{"compound": "SrMg2P2O8", "space_group": "P2_1/c", "method": "hybrid DFT (HSE06)", "computed Eg^dir [eV]": 6.59, "computed band gap with SOC [eV]": 6.56, "density [g/cm³]": 2.98, "E_compound − E_competing phases [meV per atom]": -2}
{"compound": "CuKSe", "space_group": "P6_3/mmc", "method": "hybrid DFT (HSE06)", "computed Eg^dir [eV]": 1.42}
{"compound": "ScAsO3", "space_group": "R3m", "method": "hybrid DFT (HSE06)", "computed Eg^dir [eV]": 5.79, "computed band gap with SOC [eV]": 5.65}
{"compound": "KSbS2", "space_group": "C2/c", "method": "hybrid DFT (HSE06)", "computed Eg^dir [eV]": 2.33, "computed band gap with SOC [eV]": 2.23, "experimental value": "band gap 1.67 eV (polycrystal, 300 K, database entry flagged as not calculated)"}
{"compound": "CuTiPS5", "space_group": "P-1", "method": "HSE06+D3", "computed Eg^dir [eV]": 1.48, "density [g/cm³]": 3.20, "E_compound − E_competing phases [meV per atom]": 0}
{"compound": "Hg2SiO4", "space_group": "Fddd", "method": "hybrid DFT (HSE06)", "computed Eg^dir [eV]": 2.96}
{"compound": "Pb2BaCl6", "space_group": "P-31m", "method": "hybrid DFT (HSE06)", "computed Eg^dir [eV]": 4.56}
{"compound": "lithium gadolinium double molybdate", "space_group": "I-4", "method": "hybrid DFT (HSE06)", "computed Eg^dir [eV]": 4.66}
{"compound": "ferrobustamite (FeCa5Si6O18)", "method": "hybrid DFT (HSE06)", "computed Eg^dir [eV]": 4.01}
{"compound": "TaAcO4", "space_group": "Cmc2_1", "method": "hybrid DFT (HSE06)", "computed Eg^dir [eV]": 4.93, "computed band gap with SOC [eV]": 4.74, "density [g/cm³]": 9.20, "E_compound − E_competing phases [meV per atom]": -79}
{"compound": "SnBeCu2Te4", "space_group": "I-4", "method": "hybrid DFT (HSE06)", "computed Eg^dir [eV]": 1.10, "computed band gap with SOC [eV]": 0.67, "density [g/cm³]": 5.85, "E_compound − E_competing phases [meV per atom]": -4}
{"compound": "Mg8Hg3SnS12", "space_group": "P1", "method": "r2SCANh", "computed Eg^dir [eV]": 2.11, "computed band gap with SOC [eV]": 1.79, "density [g/cm³]": 3.75, "E_compound − E_competing phases [meV per atom]": 73}
{"compound": "TaON", "space_group": "C2/m", "method": "r2SCANh", "computed Eg^dir [eV]": 3.58, "computed band gap with SOC [eV]": 3.34, "density [g/cm³]": 8.74, "E_compound − E_competing phases [meV per atom]": 45, "experimental value": "smallest direct gap 2.59 eV (powder, optical), optical gap 2.15 eV (roughly, at an unstated temperature)"}
{"compound": "Ba3WO6", "space_group": "Fm-3m", "method": "hybrid DFT (HSE06)", "computed Eg^dir [eV]": 4.16, "computed band gap with SOC [eV]": 4.11, "density [g/cm³]": 6.67, "E_compound − E_competing phases [meV per atom]": 102}
{"compound": "double perovskite tricalcium tungstate", "method": "hybrid DFT (HSE06)", "computed Eg^dir [eV]": 4.91, "computed band gap with SOC [eV]": 4.66, "experimental value": "band gap 3.6 eV (powder, diffuse reflectance)"}
{"compound": "CsDyS2", "space_group": "P63/mmc", "method": "hybrid DFT (HSE06)", "remark": "4f levels left out", "computed Eg^dir [eV]": 3.74}
{"compound": "Pb2MgTeO6", "space_group": "Fm-3m", "method": "hybrid DFT (HSE06)", "computed Eg^dir [eV]": 4.22, "density [g/cm³]": 8.67, "E_compound − E_competing phases [meV per atom]": 25}
{"compound": "cuprous selenocyanate", "space_group": "R3m", "method": "hybrid DFT (HSE06)", "computed Eg^dir [eV]": 3.33, "computed band gap with SOC [eV]": 3.06}
{"compound": "ScBi3O6", "space_group": "Ia-3", "method": "hybrid DFT (HSE06)", "computed Eg^dir [eV]": 3.29, "computed band gap with SOC [eV]": 2.96}
{"compound": "GaFe2LaCa2O8", "space_group": "Pmc2_1", "method": "hybrid DFT (HSE06)", "computed Eg^dir [eV]": 3.61, "density [g/cm³]": 5.12, "E_compound − E_competing phases [meV per atom]": 0}
{"compound": "Sc2GeO5", "space_group": "C2/c", "method": "hybrid DFT (HSE06)", "computed Eg^dir [eV]": 6.21}
{"compound": "HfNiBr6", "space_group": "P-31c", "method": "hybrid DFT (HSE06)", "computed Eg^dir [eV]": 3.73}
{"compound": "GdGaO3", "space_group": "Pnma", "method": "hybrid DFT (HSE06)", "computed Eg^dir [eV]": 5.85}
{"compound": "B1 cadmium monosulfide", "method": "hybrid DFT (HSE06)", "computed Eg^dir [eV]": 2.77, "computed band gap with SOC [eV]": 1.23, "experimental value": "CdS (P63mc): band gap 2.42 eV (bulk), band gap 2.4 eV (bulk)"}